With GGA-PBEsol, we obtain for NbSi2CGe2 in P3m1, no. 156 an average DOS within approximately ±0.2 eV of the Fermi level of 0.395 states/eV per atom.
Calculations on RuNiAl2 in P4/mmm, no. 123 (+0.8% uniaxial strain parallel to [001]) with PET-OMat-S (machine-learned potential) (remark: without LO-TO splitting) yield a highest optical phonon frequency at Γ of 369 cm^-1.
Calculations on AuI in P42/ncm (+1.5% biaxial strain in the (001) plane) with PET-OMat-S+D3(BJ) (machine-learned potential) yield a strain energy per atom of 0.886 meV/atom and an average in-plane normal stress (+ tensile, − compressive) of 0.269 GPa.
With vdW-DF-C09, we obtain for SrInSn in P63/mmc a mean atomic volume of 30.6 Å3/atom.
Calculations on Sn2GeSiO8 in C2, no. 5 with GGA-PBEsol yield an E_form of -1.82 eV atom⁻¹.
Calculations on NaYbS2 in R-3m, no. 166 (-1% uniaxial strain parallel to [0001]) with LAK (remark: 4f levels left out) yield a strain energy per atom of 0.429 meV/atom and a uniaxial stress σ (positive in tension) of -0.676 GPa.
Calculations on orthorhombic W2C with GGA-PBE yield a mean atomic volume of 12.6 Å3/atom.
Calculations on GaAlN2 in Pmn21, no. 31 (+0.8% biaxial strain parallel to (001)) with GGA-PBE yield a calculated minimum direct energy gap of 2.696 eV.
With DFT-LDA, we obtain for TaNbC2 in P-6m2, no. 187 (P = 3 GPa) a calculated band gap of 0.00 eV.
Calculations on Sc2Te2Se in I-4m2, no. 119 with GGA-PBE (remark: without LO-TO splitting) yield a highest optical phonon frequency at Γ of 286 cm^-1.
Calculations on PbV2O4 in Cmmm, no. 65 with PBE+U yield an E_form of -1.99 eV atom⁻¹.
With r²SCAN, we obtain for Ge2C in P3m1, no. 156 a mean atomic volume of 15.1 Å3/atom.
Calculations on tetragonal BaFe2As2 (-1.5% biaxial strain parallel to (001)) with r2SCAN+rVV10 (remark: doubtful) yield an average DOS within approximately ±0.2 eV of the Fermi level of 0.662 states/eV per atom.
With SevenNet-0 (machine-learned potential), we obtain for CaLa2Cu2O6 in I4/mmm, no. 139 a lowest zone-centre optic mode frequency (negative when imaginary) of 29.30 cm^-1.
With rVV10, we obtain for WMoS6 in Amm2 a longest W–neighbour distance in the first coordination sphere of 2.376 Å.
Experimentally, InAs0.50Sb0.50 (alloy, zinc blende, F-43m) has a band gap of 0.11 eV (film, 5 K, magneto-infrared transmission). Calculations on CuPt-ordered In2AsSb with HSE03 yield a calculated band gap of 0.00 eV.
With Stillinger-Weber (force field), we obtain for CdZnS2 in Pm, no. 6 (+0.75% biaxial strain parallel to (001)) a mean atomic volume of 22.5 Å3/atom.
Calculations on a sheet of Li3InGa2S6 with PET-OMat-S (machine-learned potential) yield an E_form of -0.83 eV atom⁻¹.
Calculations on Zr3Sn3N8 in R-3m, no. 166 with PET-OMat-S (machine-learned potential) yield a bulk modulus B of 172 GPa.
With PET-OMat-S (machine-learned potential), we obtain for In6GaNAs6 in R3m an E_form of -0.05 eV atom⁻¹.
With GFN1-xTB (tight binding), we obtain for Ge4C in I-4m2, no. 119 an elastic modulus C44 of 44.90 GPa, an isotropic Poisson ratio (VRH) of 0.293, a Vickers hardness H_V from an empirical formula of 6.622 GPa, a longitudinal sound speed in the polycrystalline material of 5.354 km/s, a shear sound speed (polycrystalline) of 2.897 km/s and a Θ_D (elastic) of 359.3 K.
With GGA-PBE, we obtain for La2NiSnO6 in P21/c (spins alternating (001) planes) a magnetic moment of 0.00 μB per atom.
With GGA-PBEsol, we obtain for BaNiSe2 in R-3m (+2% biaxial strain in the (0001) plane) a relative change in the (0001) interplanar spacing of -2.060 %.
With GLLB-SC, we obtain for Mg3Zn3S5Te in P3m1, no. 156 a hole eff. mass (directional harmonic avg.) of 0.329 m_0.